Calculated properties

Q: What does hybrid DFT (HSE06) give for the (010) surface of Zr2CoGe2 (C2/m) (7.9 Å film)?
A: The calculated band gap is 0.0 eV.

Q: What does hybrid DFT (HSE06) give for Hf4Ru3Ir (I4/mmm)?
A: The calculated band gap is 0.0 eV.

Task: estimate the DFT (PBEsol) result for orthorhombic FeCo$_3$Pt$_2$Ni$_6$ (Immm).
Answer: calculated band gap 0.0 eV

Q: What does r2SCAN+SOC give for a (100) slab of tetragonal Pd$_3$Au (I4/mmm) (3.9 Å film)?
A: The calculated band gap is 0.0 eV.

Task: estimate the DSH result for monoclinic AlGa$_3$S$_4$Se$_2$ (Cm).
Answer: calculated band gap 4.2 eV

Q: What does HISS give for a (001) slab of tetragonal Co$_2$Al$_3$ (I4/mmm) (14.1 Å film)?
A: The calculated band gap is 0.0 eV.

Q: What does hybrid DFT (HSE06) give for the (001) surface of RhAl8 (I4/mmm) (7.9 Å film)?
A: The calculated band gap is 0.0 eV.

Task: estimate the hybrid DFT (HSE06) result for a (010)-cut slab of Au$_3$In$_5$Sn (about 14 Å thick ({110} on the underlying cubic axes)).
Answer: calculated band gap 0.0 eV

Q: What does HISS give for a (001) slab of orthorhombic PbO (P2$_1$2$_1$2$_1$) (13.0 Å film)?
A: The calculated band gap is 3.1 eV.
Experimentally, bulk PbO (tetragonal, P4/nmm) has a band gap of 1.9 eV (indirect).

Task: estimate the DFT (r2SCAN) result for a (11$\bar{2}$0) slab of trigonal La$_6$RhCo$_2$ (P$\bar{3}$1m) (13.9 Å film).
Answer: calculated band gap 0.0 eV

Q: What does HISS+SOC give for a (110) film of Sc2PtPd (about 9 Å thick, with Li for the outermost Pd)?
A: The calculated band gap is 0.0 eV.

Q: What does hybrid DFT (HSE06) give for Hf2WIrO8 (Cmm2)?
A: The calculated band gap is 0.0 eV.

Q: What does HISS give for a (100) slab of tetragonal SrAg$_2$GaS$_4$ (I$\bar{4}$2m) (6.7 Å film)?
A: The calculated band gap is 0.0 eV.

Task: estimate the DFT (PBEsol) result for a (10$\bar{1}$0) slab of rhombohedral MgHf$_2$Pt$_4$Zn (R$\bar{3}$m) (5.2 Å film).
Answer: calculated band gap 0.0 eV

Task: estimate the HSE06+D3 result for a free-standing 2D crystal of hexagonal TiS$_2$ (P6$_3$mc) (2 layers).
Answer: calculated band gap 0.7 eV
Measurements on TiS2 (P-3m1) find a band gap of 1.0 eV (film, 1 layer, ARPES).

Q: What does hybrid DFT (HSE06) give for a (110) slab of orthorhombic MgLa$_2$O$_4$ (Cmce) (5.0 Å film)?
A: The calculated band gap is 4.1 eV.

Task: estimate the HISS result for a free-standing 2D crystal of orthorhombic CaSn$_2$O$_3$ (Pnma) (1 layer).
Answer: calculated band gap 3.2 eV

Task: estimate the hybrid DFT (HSE06) result for the (001) surface of Rh2WO6 (P42/mnm) (9.0 Å film).
Answer: calculated band gap 0.9 eV

Q: What does sX-LDA give for trigonal Rb$_2$KRhCl$_6$ (P$\bar{3}$m1)?
A: The calculated band gap is 3.7 eV.

Task: estimate the hybrid DFT (HSE06) result for a (10$\bar{1}$0) slab of hexagonal TaFeB (P$\bar{6}$2m) (10.2 Å film).
Answer: calculated band gap 0.0 eV

Task: estimate the hybrid DFT (HSE06) result for tetragonal TaPd$_6$Zn (P4/mmm).
Answer: calculated band gap 0.0 eV

Q: What does hybrid DFT (HSE06) give for a (10$\bar{1}$0)-cut slab of CaLa$_2$Te$_3$ (about 12 Å thick ({211} on the underlying cubic axes))?
A: The calculated band gap is 0.0 eV.

Q: What does HSEsol give for a (110) slab of tetragonal Ag$_3$CuAl$_2$ (P4mm) (6.4 Å film)?
A: The calculated band gap is 0.0 eV.

Task: estimate the hybrid DFT (HSE06) result for a (101) slab of tetragonal Rb$_2$TiCl$_4$Br$_2$ (I4/mmm) (11.7 Å film).
Answer: calculated band gap 3.2 eV